Calculated properties

- LuBiAl2O6 (P4/mmm, No. 123), at p = 7.5 GPa: HSE06@PBE calculated energy band gap 4.48 eV
- Li2VNbO6 (Amm2, No. 38): r2SCAN0 calculated minimum vertical band gap 4.898 eV
- TiMo2NbO8 (Cmmm, No. 65), at p = 4 GPa: revPBE density of states N(E) averaged over approximately E_F ± 0.4 eV 0.421 states/eV per atom
- YGaN2 (P3m1, No. 156): DFT (LDA) m_e* 0.15 m0
- Ge2Sb2Te5 (Cm, No. 8), under uniaxial strain of +3% in the [001] direction: DFT-PBE volume per atom 32.8 Å³/atom
- RbO3Cl (R3m): PBE0 calculated energy band gap 7.77 eV
- RuFe2Pd (P4/mmm): DFT-PBEsol (remark: doubtful) lattice constant a 3.010 Å, c-axis length 5.715 Å, mass per unit volume 10.24 g cm⁻³, average distance from each atom to its closest neighbor 2.550 Å
- Hf2CrCN2 (I4/mmm, No. 139): MACE-MPA-0 (machine-learned potential) (remark: not the ground state) volume per atom 10.8 Å³/atom
- TiVSi2 (Cmmm, No. 65), at p = 12 GPa: DFT-PBE volume per atom 12.9 Å³/atom
- CoSe (P6_3/mmc, No. 194): PET-OMat-S (machine-learned potential) lowest ω_opt(Γ) (< 0 if imaginary) 84.36 cm⁻¹
- CoPtNi2 (R3m, No. 160): DFT-PBEsol density of states N(E) averaged over approximately E_F ± 0.2 eV 1.302 states/eV per atom, Fermi velocity averaged over the Fermi surface 2.897 10⁵ m/s, spin polarization near the Fermi level -72.40 %, highest spin moment of any atom 1.870 μB
- Li8CoO6 (P63cm), -1% uniaxial strain along [0001]: DFT-PBE (remark: doubtful) magnetic moment 0.07 μB/atom
- ordered In0.5Al0.5Sb (P-4m2, No. 115): DFT-r2SCAN bulk modulus K 49 GPa
- K2AgAlCl6 (Fm-3m), +1.6% biaxial strain in the (001) plane: DFT (LDA) (remark: doubtful) hole effective mass (harmonic mean over directions) 1.010 m0
- Ag5CoSn2 (Pmm2, No. 25): DFT (LDA) volume per atom 16.6 Å³/atom
- HfNbN2 (P-6m2, No. 187), under uniaxial strain of +2% in the [11-20] direction: SevenNet-0 (machine-learned potential) total energy per atom referenced to zero strain 2.810 meV per atom, longitudinal stress in uniaxial tension (+) or compression (−) 4.094 GPa
- ZrNbNi2 (Pm, No. 6): rSCAN (remark: doubtful: it includes the strain energy of another functional's geometry) enthalpy of formation -0.26 eV per atom
- Li5CoF8 (R-3m): PBE+U magnetic moment 0.00 μB/atom
- In3NPAs (P3m1), -1.5% uniaxial strain along [0001]: PET-OMat-S (machine-learned potential) volume per atom 23.6 Å³/atom
- Fe3Co3S8 (R-3m), -1.5% biaxial strain in the (0001) plane: SevenNet-0 (machine-learned potential) volume per atom 14.6 Å³/atom
- Ba2NiAlF9 (P2_1, No. 4): DFT-r2SCAN magnetic moment 0.15 μB/atom
- GaIn2BN4 (Cm), at 4 GPa: GFN1-xTB (tight binding) volume per atom 12.6 Å³/atom
- ordered Ga0.5Al0.5Sb (P-4m2, No. 115): DFT-PBE lowest ω_opt(Γ) (< 0 if imaginary) 58.87 cm⁻¹
- Pd2NiB3 (Cmcm), +3% uniaxial strain along [010]: DFT-r2SCAN density of states N(E) averaged over approximately E_F ± 0.4 eV 0.284 states/eV per atom
- Hf2NbC2N (P3m1, No. 156): AM05 enthalpy of formation -1.13 eV per atom
- BaSr2Ru3O9 (P4/mmm): DFT-PBE volume per atom 12.7 Å³/atom
- Ru (Fm-3m, No. 225): DFT-r2SCAN volume per atom 13.6 Å³/atom; vs experimental value: Ru (P63/mmc): volume 13.55 Å³/atom (diffraction)
- purple plague (AuAl2), at p = 1.5 GPa: DFT (LDA) density of states N(E) averaged over approximately E_F ± 0.2 eV 0.301 states/eV per atom, Fermi velocity averaged over the Fermi surface 10.93 10⁵ m/s
- MgY2GeS6 (P-6m2, No. 187), at p = 8 GPa: PET-MAD-S 1.6 (machine-learned potential) volume per atom 21.2 Å³/atom
- RhRuZn2 (Fm-3m, No. 225): MACE-MPA-0 (machine-learned potential) volume per atom 13.9 Å³/atom
- RbFeBr4 (P4/mmm, No. 123): DFT-HSE06 calculated energy band gap 1.80 eV
- K4TeO5 (P-1): revPBE+D3(BJ) (remark: doubtful: it includes the strain energy of another functional's geometry) enthalpy of formation -1.53 eV per atom